Computed values

rVV10 predicts that Zr₃SSe₅ [P3m1, No. 156] has an enthalpy of formation of -1.38 eV per atom. hybrid DFT (HSE06) predicts that sodalite-type Mg₄P₆N₁₂S has a calculated band gap of 6.36 eV. Measurements on La3Al (Pm-3m) find a Debye temperature of 160 K (single crystal, calorimetric, T^3 term of the low-temperature heat capacity in 5 T). DFT (PBEsol) predicts that La₃Al [Pm3̄m, No. 221] has an elastic stiffness constant C44 of 29.10 GPa, a VRH Poisson's ratio of 0.276, an aggregate compressional wave velocity VP of 3.420 km s⁻¹, a polycrystalline transverse sound velocity of 1.901 km s⁻¹ and a θD from elastic constants of 204.7 K. DFT (PBEsol) predicts that Zr₂PdNi₃In₂ [P4̄m2, No. 115] (remark: without LO-TO splitting) has a maximum zone-center phonon frequency (no LO-TO splitting) of 209 cm⁻¹. Experimentally, unstrained Ge3N4 (Fd-3m) has a highest zone-centre phonon of 856 cm⁻¹ (powder, Raman spectroscopy). DFT (PBEsol) gives α-Ge₃N₄ ((112̄0) plane strained biaxially by +2.4%) (remark: without LO-TO splitting) a maximum zone-center phonon frequency (no LO-TO splitting) of 845 cm⁻¹. PET-OMat-S (machine-learned potential) gives TiCuZn [P4mm] (remark: without LO-TO splitting) a maximum zone-center phonon frequency (no LO-TO splitting) of 224 cm⁻¹. EAM (force field) predicts that FeNiPd₇ [Fmm2, No. 42] has a cell volume per atom of 14.1 A^3/atom. In the lab, unstrained V2O5 (Pmmn) shows an electronic permittivity of 4 and a refractive index of 2.42. DFT (PBEsol) predicts that B-V₂O₅ ((010) plane strained biaxially by +4.5%) has a min. optical phonon freq. at Γ (imag. as negative) of 67.43 cm⁻¹, a relative permittivity εr (electronic contribution, averaged over directions) of 8.583 and a polarization-averaged long-wavelength refractive index of 2.930.